AM05 gives Al3P2As(11-20) surface in P3m1 (d_slab = 7.9 Å) a computed direct band gap of 1.403 eV. PBE+D3(BJ) gives a two-dimensional structure of Sn2Pt2S7Se in Cm (2-layer stack) a computed direct band gap of 1.351 eV. HSE06@PBE gives BiSbSeTe2 in C2/m a computed direct band gap of 0.459 eV. DFT (PBE) gives SnGe(11-20) surface in R-3m (H-terminated 8.5 Å slab) a computed direct band gap of 0.697 eV. hybrid DFT (HSE06) predicts that GaAl3PSb3(010) surface in Cm (d_slab = 6.3 Å) (remark: doubtful: the step to a band edge, which was taken from another method's bands, may not hold here) has a computed direct band gap of 0.632 eV. vdW-DF-cx predicts that the (11-20) surface of delafossite CuInO2 in R-3m (8.4 Å film) has a computed direct band gap of 0.225 eV. DFT (PBE) predicts that the (010) surface of CaV2O6 in C2/m (7.3 Å film) has a computed direct band gap of 2.905 eV. PBE0@PBE gives HfOS(001) surface in P2_13 (d_slab = 5.6 Å) a computed direct band gap of 4.590 eV. PBE0 gives the (11-20) surface of rhombohedral LaAlO3 in R-3c (5.4 Å film) a computed direct band gap of 5.965 eV. Experimentally, bulk LaAlO3 (perovskite, R-3c) has a band gap of 5.6 eV. PBE0@PBE predicts that a two-dimensional structure of GaSBr in Pmmn (2-layer stack) has a computed direct band gap of 3.071 eV. rSCAN gives vacancy-ordered double perovskite Cs2HfCl6 a computed direct band gap of 4.615 eV. When it is measured, the optical gap is 5.6 eV (powder, photoluminescence excitation maximum of the intrinsic 375 nm emission). DFT (r2SCAN) predicts that the (110) surface of AlN in F-43m (15.5 Å film) has a computed direct band gap of 3.524 eV. Measurements on AlN (F-43m) find a smallest direct gap of 5.93 eV (film, spectroscopic ellipsometry). HSE03 predicts that cubic ScN has a computed direct band gap of 1.829 eV. Measurements on it find a smallest direct gap of 2.1 eV (rock-salt). PBE0@PBE gives Mg2CdZnO4(11-20) surface in P3m1 (d_slab = 4.9 Å) a computed direct band gap of 4.184 eV. HSE06@PBE gives HfGeO4 in Cmmm a computed direct band gap of 3.167 eV. r2SCAN+D3(BJ) gives a two-dimensional structure of orthorhombic Sb2Se3 (2-layer stack) a computed direct band gap of 1.116 eV. When bulk Sb2Se3 (orthorhombic, Pnma) is measured, the smallest direct gap is 1.17 eV (298 K).